Calculated properties

Compound; Space group; System; Functional; Remark; Result; experiment
TiTa2W3; P2/m; +2.4% biaxial strain in the (100) plane; LDA; -; calculated band gap 0.00 eV; -
GeSn2N4; P21/m; -; mBJ; -; calculated band gap 1.93 eV; -
CuTa; R-3m; -; GGA-PBEsol; -; "density of states within about 0.2 eV of the Fermi level 0.771 states/eV per atom; mean Fermi velocity 5.281 10⁵ m/s"; -
Al4P2AsSb; Pmm2; under biaxial strain of -3% in the (010) plane, other dimensions fixed; GFN1-xTB (tight binding); without LO-TO splitting; highest zone-center phonon frequency 457 cm-1; -
fcc Ti; -; -; revPBE; -; bulk modulus 105 GPa; Ti (α (hcp), P63/mmc): bulk modulus = 108.4 GPa (293 K)
Ru2NbTi; P4/mmm; -; MACE-MPA-0 (machine-learned potential); -; volume 15.3 Å³/atom; -
TiZrPb2O6; P4mm; -; MACE-MPA-0 (machine-learned potential); -; volume 14.7 Å³/atom; -
In2TeSe; -; 2D sheet, in-plane ε_xx = ε_yy = +3%; HSE; -; calculated smallest direct gap 1.778 eV; -
NiPt3Si4; Pmc21; (001) biaxial strain, ε = -0.75%; r2SCAN+rVV10; -; density of states within about 0.4 eV of the Fermi level 0.251 states/eV per atom; -
BiIn; Fm-3m; -; GGA-PBE; -; "density of states within about 0.2 eV of the Fermi level 0.632 states/eV per atom; mean Fermi velocity 11.18 10⁵ m/s"; -
ZnSnSSe; -; 2D sheet; SCAN; -; calculated band gap 0.38 eV; -
GeP; -; 2D sheet; PW91; -; mean electron effective mass 0.27 m_e; -
Hg2BrI; I4mm; -; r²SCAN; -; calculated band gap 2.10 eV; -
WO2; -; 2D sheet; HSE06@PBE; -; calculated smallest direct gap 2.700 eV; -
ZnHg2CdTe4; Pmm2; -; GGA-PBEsol; -; volume 32.8 Å³/atom; -
CdZnS2; P-4m2; -; PBE0; -; calculated smallest direct gap 3.345 eV; -
AlBN2; P-4m2; +1.2% shear strain between [100] and [001]; GGA-PBEsol; -; "energy relative to the unstrained cell 0.775 meV/atom; shear stress 2.554 GPa"; -
Cu2Ni; I4/mmm; under biaxial strain of +1.6% in the (001) plane, other dimensions fixed; GGA-PBE; without LO-TO splitting; highest zone-center phonon frequency 227 cm-1; -
K2SeBr6; Fm-3m; at a pressure of 2 GPa; GGA-PBE; -; volume 30.1 Å³/atom; K2SeBr6 (Fm-3m) at ambient pressure: volume = 30.91 Å³/atom (diffraction)
V2Hf3CN4; R-3m; -; r2SCAN+rVV10; doubtful: it includes the strain energy of another functional's geometry; formation energy -1.56 eV/atom; -
AlGa5As6; C222; -; GFN1-xTB (tight binding); -; "shear modulus (Hill average) 27.55 GPa; Young's modulus (Hill average) 70.17 GPa"; -
Mn4LaRbAs4; C2/m; [010]–[001] shear strain: +2.25%; GGA-PBE; doubtful; density of states within about 0.2 eV of the Fermi level 0.227 states/eV per atom; -
HfZrO4; P-4m2; -; LDA; -; volume 10.7 Å³/atom; -
HgSnSeTe; R3m; -; r²SCAN; doubtful: it includes the strain energy of another functional's geometry; formation energy -0.20 eV/atom; -